AgInSn in C2/m / PBEsol / volume per atom 24.1 Å³/atom
LaFeIrSn2 in I-4m2 / r2SCAN (remark: not the ground state) / volume per atom 22.4 Å³/atom
MgCa in Pm-3m / PBEsol / volume per atom 30.3 Å³/atom
boron(III) bromide in P63/m, at 8 GPa / HSE06+D3 / volume per atom 21.8 Å³/atom
C18H14O2S2 in P-1, at 2 GPa / rVV10 / volume per atom 9.2 Å³/atom; vs experiment: C18H14O2S2 (P-1) at ambient pressure: volume = 10.94 Å³/atom (293 K, diffraction)
PdNb2S6 in C2/m, +2% uniaxial strain along [010] / r²SCAN+D3(BJ) / volume per atom 19.5 Å³/atom
H6SeSBr2 in R3m, +1% biaxial strain in the (0001) plane / MACE-MPA-0+D3(BJ) (machine-learned potential) / volume per atom 17.1 Å³/atom
Ti2CuAl in Pmmm, at 4 GPa / PBEsol / volume per atom 14.3 Å³/atom
CoNi3Au2Sn8 in Pm / PET-OMat-S (machine-learned potential) / volume per atom 20.2 Å³/atom
Mo2ZnN in P63/mmc / MS0 / volume per atom 12.5 Å³/atom
RuNiCu in Imm2 / r2SCAN / volume per atom 12.0 Å³/atom
Sr3V2O8 in R-3m, +1% biaxial strain in the (10-10) plane / MACE-MPA-0 (machine-learned potential) / volume per atom 14.8 Å³/atom; vs experiment: unstrained Sr3V2O8 (R-3m): volume = 14.10 Å³/atom (diffraction)
Sb4TeSe3Br4 in P3m1 / LDA / volume per atom 29.0 Å³/atom
ordered Cu2Cd0.5Hg0.5I4 in Amm2 / r2SCAN / volume per atom 33.3 Å³/atom
Si2S3Se in Fmm2, at 12 GPa / rVV10 / volume per atom 16.3 Å³/atom
MnFe2Pt2Ni5 in P4mm, -3.6% uniaxial strain along [001] / PET-OMat-S (machine-learned potential) / volume per atom 12.3 Å³/atom